Simulation summary

monoclinic Sc5CO5 (C2/m), neutral oxygen vacancy (site 1 of 3), 33-atom simulation cell / r2SCAN+D3(BJ) / D(E) averaged from about 0.4 eV below to about 0.4 eV above EF: 0.240 states/eV per atom
hexagonal GaV3C2 (P63/mmc), neutral vanadium vacancy (6-fold site), 48-atom simulation cell / HSEsol / D(E) averaged from about 0.4 eV below to about 0.4 eV above EF: 0.378 states/eV per atom
rhombohedral Ti2WSi2C5 (R3m), substitutional boron impurity at the carbon site (site 3 of 5), site fraction 1/20 / r2SCAN+SOC / D(E) averaged from about 0.4 eV below to about 0.4 eV above EF: 0.210 states/eV per atom
tetragonal Ni7Pt5Fe2 (P4/mmm) / HISS / D(E) averaged from about 0.4 eV below to about 0.4 eV above EF: 0.305 states/eV per atom / near-EF spin polarization: -33.67 % / max. atomic spin moment ms: 3.479 μB
GaTi2C MAX phase, substitutional silicon impurity at the gallium site, site fraction 1/8 / PBEsol / D(E) averaged from about 0.4 eV below to about 0.4 eV above EF: 0.361 states/eV per atom
Ti4C3Sb (P63/mmc), N substituting for C (site 2 of 2), 5.56% N / PBEsol / D(E) averaged from about 0.4 eV below to about 0.4 eV above EF: 0.429 states/eV per atom
monoclinic VNbS5 (P21/m) / r2SCAN+D3(BJ) / D(E) averaged from about 0.4 eV below to about 0.4 eV above EF: 0.377 states/eV per atom
trigonal Ti3S5Te (P3m1), substitutional antimony impurity at the tellurium site, site fraction 1/4 / GFN1-xTB (tight binding) (remark: doubtful: it relaxed to a cell whose proportions differ from the given one's by over 8%) / D(E) averaged from about 0.4 eV below to about 0.4 eV above EF: 1.272 states/eV per atom
tetragonal Co3Ru3WTi (P4mm), neutral cobalt vacancy (next to 4 Co, 4 Ru and 4 W), 32-atom simulation cell / HSE06 / D(E) averaged from about 0.4 eV below to about 0.4 eV above EF: 0.683 states/eV per atom
tetragonal Ni2Nb (I4/mmm), neutral nickel antisite on the niobium site, 27-atom simulation cell / HSE06 / D(E) averaged from about 0.4 eV below to about 0.4 eV above EF: 0.438 states/eV per atom
Pd7Sn (Fm-3m) / LDA / D(E) averaged from about 0.4 eV below to about 0.4 eV above EF: 1.152 states/eV per atom
tetragonal WTa3 (P4/mmm), substitutional molybdenum impurity at the tungsten site, site fraction 1/8 / PBEsol / D(E) averaged from about 0.4 eV below to about 0.4 eV above EF: 1.064 states/eV per atom
BaMn2Bi2 (P21/m) / r2SCAN (remark: not the ground state) / D(E) averaged from about 0.4 eV below to about 0.4 eV above EF: 0.441 states/eV per atom / near-EF spin polarization: 8.70 % / Hill-averaged shear modulus GH: 20.32 GPa / Young's modulus E in the Hill approximation: 51.65 GPa / max. atomic spin moment ms: 4.386 μB / Voigt-Reuss-Hill Poisson ratio ν_VRH: 0.271 [experiment: BaMn2Bi2 (ThCr2Si2-type, I4/mmm): ordered moment = 3.83 μB (single crystal, for Mn, 4 K, single-crystal neutron diffraction)]
rhombohedral Cu5Mo (R32) / v2-sregTM / D(E) averaged from about 0.4 eV below to about 0.4 eV above EF: 0.680 states/eV per atom / near-EF spin polarization: 12.00 % / max. atomic spin moment ms: 0.899 μB
Mo3ReS6Se2 (Imm2), V substituting for Mo (next to 6 S), 1 in 6 / HISS / D(E) averaged from about 0.4 eV below to about 0.4 eV above EF: 0.103 states/eV per atom
trigonal Al3CuY3Si2 (P31m), substitutional cadmium impurity at the aluminum site, site fraction 1/9 / HSE06 / D(E) averaged from about 0.4 eV below to about 0.4 eV above EF: 0.342 states/eV per atom
hexagonal Zn3Pd2PtMg3 (P-62m), substitutional tin impurity at the zinc site, site fraction 1/9 / HSE12 / D(E) averaged from about 0.4 eV below to about 0.4 eV above EF: 0.276 states/eV per atom
hexagonal Al10Mn3 (P63/mmc), substitutional rhenium impurity at the manganese site, site fraction 1/6 / r2SCAN / D(E) averaged from about 0.4 eV below to about 0.4 eV above EF: 0.386 states/eV per atom / near-EF spin polarization: -11.68 % / net spin magnetisation per cell: 9.568 μB / max. atomic spin moment ms: 2.257 μB
monoclinic SnAu9Ca2 (C2/m) / HSEsol / D(E) averaged from about 0.4 eV below to about 0.4 eV above EF: 0.290 states/eV per atom
Cd2SeTe (P4/nmm) / HSE06 / D(E) averaged from about 0.4 eV below to about 0.4 eV above EF: 0.174 states/eV per atom
monoclinic Sb3AsTe3 (Pm) / MS0 / D(E) averaged from about 0.4 eV below to about 0.4 eV above EF: 0.185 states/eV per atom
NbMoCoAl9 (P312), neutral Nb-on-Al antisite (site 1 of 4), 36-atom cell / r2SCAN / D(E) averaged from about 0.4 eV below to about 0.4 eV above EF: 0.490 states/eV per atom / near-EF spin polarization: -4.50 % / max. atomic spin moment ms: 1.683 μB
cubic PtIrSi (F-43m), substitutional arsenic impurity at the silicon site, site fraction 1/8 / HSE03 / D(E) averaged from about 0.4 eV below to about 0.4 eV above EF: 0.255 states/eV per atom
rhombohedral RuKO3 (R-3), neutral ruthenium vacancy, 70-atom simulation cell / TM (remark: doubtful: the cells may differ in a second way, such as a distortion that only some of them made, so their differences needn't come from the stated change) / D(E) averaged from about 0.4 eV below to about 0.4 eV above EF: 0.407 states/eV per atom
monoclinic Mo2Ti4Ge5 (C2/c), substitutional arsenic impurity at the germanium site (next to 2 Ge, 4 Mo and 5 Ti), site fraction 1/20 / r2SCAN / D(E) averaged from about 0.4 eV below to about 0.4 eV above EF: 0.599 states/eV per atom
orthorhombic In2NiY (Cmcm), substitutional zinc impurity at the nickel site, site fraction 1/8 / PBEsol / D(E) averaged from about 0.4 eV below to about 0.4 eV above EF: 0.425 states/eV per atom
monoclinic Ti6N (C2/m) / HSE06 / D(E) averaged from about 0.4 eV below to about 0.4 eV above EF: 0.478 states/eV per atom
tetragonal NbTaTi2C4 (I4/mmm), substitutional silicon impurity at the carbon site (next to 2 Nb, 2 Ta and 2 Ti), site fraction 1/16 / PBEsol / D(E) averaged from about 0.4 eV below to about 0.4 eV above EF: 0.312 states/eV per atom
tetragonal AlCuAg2Se4 (I-4) / r2SCAN / D(E) averaged from about 0.4 eV below to about 0.4 eV above EF: 0.621 states/eV per atom
tetragonal Co3Ru3Ta2 (P-4m2) / r2SCAN / D(E) averaged from about 0.4 eV below to about 0.4 eV above EF: 1.018 states/eV per atom
D03 Fe3Co (Fm-3m) / r2SCAN / D(E) averaged from about 0.4 eV below to about 0.4 eV above EF: 0.490 states/eV per atom / near-EF spin polarization: -43.50 % / max. atomic spin moment ms: 2.871 μB / orbital contribution to the magnetic moment of the most magnetic element: 0.052 μB
tetragonal BiY2O2 (I4/mmm), substitutional tantalum impurity at the bismuth site, site fraction 1/5 / r2SCAN / D(E) averaged from about 0.4 eV below to about 0.4 eV above EF: 0.335 states/eV per atom